Formula, Symmetry, System, Theory, Result, measured
YMg2Cr3S8, "R-3m, no. 166", -, r2SCAN, max. atomic moment 2.80 Bohr magnetons; saturation magnetization 0.00 T; ferromagnetic stabilization energy relative to the lowest competing magnetic order -2 meV per magnetic atom, -
orthorhombic cadmium metastannate, -, -, "derived from AMSET without the carriers' screening of phonons (r²SCAN's bands fitted to HSE06's, with spin-orbit coupling), and from the phonons' Boltzmann equation (r²SCAN)", "figure of merit zT at 900 K and optimal electron doping, with κl scaled from its 300 K value 0.134", -
Cd4GeSe6, Cc, -, r2SCAN, compression modulus 35 GPa, -
AgBe2GaSe4, "I-42m, no. 121", -, r2SCAN, theoretical density 5.11 g/cm3; energy relative to competing phases 63 meV atom⁻¹; cohesive energy Ec 3.60 eV/atom, -
MgHfN2, "I41/amd, no. 141", -, Boltzmann equation in r²SCAN, average relative linewidth ⟨Γ/ω⟩ at 300 K from the r2SCAN phonon Boltzmann equation 1.63 %, -
ScIn3S6, "I41/amd, no. 141", "temperature: 900, bands: hse06, carriers: holes, doping: 19", r²SCAN's bands fitted to HSE06's (with spin-orbit coupling), "HSE06 band gap of the underlying bands, including spin–orbit coupling 1.81 eV", -
Ba2Sr2CaTi5O15, "Pm, no. 6", (102) surface, r2SCAN, surface formation energy 1.1 J/m², -
La5InTe4, "I4/m, no. 87", -, PBEsol, compression modulus 58 GPa, -
SnGeS3, "P21/c, no. 14", -, r²SCAN+rVV10, V/N 24 Å³/atom, volume = 24.47 Å³/atom (diffraction)
Fe2Co2Al, "R-3m, no. 166", -, r2SCAN, shear modulus 106 GPa; modulus of elasticity 265 GPa, -
TlNb4O5F, "P4/mmm, no. 123", -, r2SCAN, compression modulus 163 GPa, -
BaCu3O4, "Cmmm, no. 65", -, r2SCAN, E_form -1.3 eV/atom, -